Task: estimate the DFT (PBEsol) result for MnP-type NiSi.
Answer: lattice constant a 5.118 Å, lattice constant b 3.352 Å, lattice constant c 5.508 Å, density 6.099 g/cm³ and mean distance to the nearest neighbour 2.265 Å
When it is measured, a = 5.175, b = 3.332, c = 5.609 Å (diffraction, on the paper's own axes) and the density is 5.92 g/cm³.

Q: What does DFT (PBEsol) give for Cr2O3 in R-3c (+1% biaxial strain in the (0001) plane, other dimensions held)?
A: The mean distance to the nearest neighbour is 1.957 Å, the shortest distance from O to its first shell of neighbours is 1.957 Å and the longest distance from O to its first shell of neighbours is 2.010 Å.

Task: estimate the MS2 result for Hf₂P in P6̄2m.
Answer: density of states within about 0.2 eV of the Fermi level 0.635 states/eV per atom

Q: What does DFT (PBE) give for orthorhombic Ni₂Si (remark: doubtful: it includes the strain energy of another functional's geometry)?
A: The formation energy is -0.51 eV/atom.
When it is measured, the formation enthalpy is -132 kJ/mol, or -0.455 eV/atom (anti-PbCl2 type, low-temperature form, 298 K).

Q: What does DFT (PBE) give for Cu2InAlO4 in P-3m1 (-0.5% uniaxial strain along [0001])?
A: The energy relative to the unstrained cell is 0.345 meV/atom and the uniaxial stress, positive in tension is -1.685 GPa.

Q: What does DFT (r2SCAN) give for InHf₃N₄ in Pm3̄m?
A: The density of states within about 0.2 eV of the Fermi level is 0.256 states/eV per atom.

Q: What does PET-OMAD-S (machine-learned potential) give for In3AlP4 in R3m (+1% biaxial strain in the (0001) plane)?
A: The energy relative to the unstrained cell is 2.081 meV/atom and the mean in-plane stress, positive in tension is 1.373 GPa.

Q: What does DFT (PBE) give for Ni₂₀Er₃C₆ in Fm3̄m?
A: The formation energy is -0.01 eV/atom.

Q: What does PET-OMat-S+D3(BJ) (machine-learned potential) give for beta-MoSi2 in P6422 (remark: without LO-TO splitting)?
A: The highest zone-center phonon is 433 cm-1.
Experiment gives MoSi2 (I4/mmm) a highest zone-centre phonon of 440 cm⁻¹ (Raman scattering).

Task: estimate the DFT (PBE) result for CrTi₂N₃ in P3̄m1 (under uniaxial strain of +3% in the [0001] direction).
Answer: density of states within about 0.2 eV of the Fermi level 0.478 states/eV per atom, spin polarisation near the Fermi level 11.24 %, largest spin moment on one atom 2.389 μB, energy relative to the unstrained cell 8.494 meV/atom and uniaxial stress, positive in tension 10.31 GPa

Task: estimate the AM05 result for Mg₂GeSnO₆ in Cc (under biaxial strain of +1.5% in the (100) plane, other dimensions fixed).
Answer: hole mass (harmonic mean over directions) 5.138 m_e

Task: estimate the HSE06@PBE result for Cd₄Zn₂Se₃Te₃ in P3m1.
Answer: theoretical band gap 0.89 eV

Task: estimate the DFT (PBEsol) result for Nb4AlN3 in P63/mmc.
Answer: volume 12.2 Å³/atom

Q: What does GFN1-xTB (tight binding) give for GaIn₃N₄ in P6₃mc?
A: The energy relative to the P2/m structure is -184.2 meV/atom.

Task: estimate the PET-OMat-S+D3(BJ) (machine-learned potential) result for alpha-Zr₂N₂S (under biaxial strain of +2.4% in the (112̄0) plane, other dimensions fixed) (remark: without LO-TO splitting).
Answer: highest zone-center phonon 558 cm-1

Task: estimate the GLLB-SC result for Mg₄GeSiO₈ in P3m1 (under uniaxial strain of +0.8% in the [0001] direction).
Answer: hole mass (harmonic mean over directions) 6.372 m_e